PBE+D3(BJ) gives Cl replacing S (site 2 of 4) in ZrPtS4 (#156) (doped with 6.25% chlorine) a length of lattice vector a of 3.575 Å, a lattice parameter c of 11.03 Å, an average distance from the impurity site to the 3 nearest atoms of 2.650 Å and a relative change in volume per atom of -0.091 %.
Experiment gives CrF2 (P21/c) a volume of 12.96 Å³/atom (diffraction). DFT (PBE) predicts that CrF2 (#14) has a mean atomic volume of 14 Å3/atom.
rev-vdW-DF2 gives the (11-20) surface plane of Li2Mg4CoAu (#166) (thickness t = 11.3 Å) (remark: doubtful: it includes the strain energy of another functional's geometry) a surface formation energy of 1.0 J m⁻².
DFT-LDA gives the (001) surface of monoclinic HfO2 (P21/c) (5.2 Å film) an E_vac − E_VBM of 7.3 eV.
PBE+D4 predicts that the (10-10) surface plane of AgHF2 (#166) (thickness t = 7.8 Å) (remark: doubtful: it includes the strain energy of another functional's geometry) has a surface formation energy of 0.4 J m⁻².
SevenNet-0 (machine-learned potential) predicts that Rb2FCl (#127) has a mean atomic volume of 29 Å3/atom.
RPBE gives the (100) surface plane of Hf3TiNb2N6 (#12) (thickness t = 13.4 Å) a calculated Eg of 0.0 eV.
EAM (force field) gives TaTi (#221) a mean atomic volume of 18 Å3/atom.
DFT-LDA gives WMoTe4 (C2/m) (remark: doubtful: it includes the strain energy of another functional's geometry) a ΔHf of -0.2 eV atom⁻¹.
HSE06@PBE gives the (11-20) surface plane of MgCdTe2 (#156) (thickness t = 4.6 Å) a calculated Eg of 3.2 eV.
r2SCAN+D3(BJ)-ATM gives a nanosheet of NbMoReS6 (#8) (3 ML) a hole effective mass mh* harmonically averaged over directions of 1.129 mₑ.
revPBE+D3(BJ) predicts that the (100) surface plane of SrCdSi3 (#107) (thickness t = 7.0 Å) has a WF of 3.5 eV.
DFT (r2SCAN) predicts that Ta3S4 (#12) has a mean density of states in a window of roughly ±0.4 eV centred on EF of 0.400 states/eV per atom.
PET-OMat-S (machine-learned potential) gives a neutral N vacancy defect (site 5 of 5) in Ga4Al2N5P (#156) (36-atom host supercell, chemical potentials taken from the elemental phases) a defect formation enthalpy ΔHf of 4.4 eV.
DFT (PBEsol) gives RuNiGe2 (#26) a ΔHf of -0.3 eV atom⁻¹.
DFT (PBE) gives the (100) surface plane of Cd2ZnS3 (#5) (thickness t = 18.0 Å) an E_vac − E_VBM of 6.0 eV.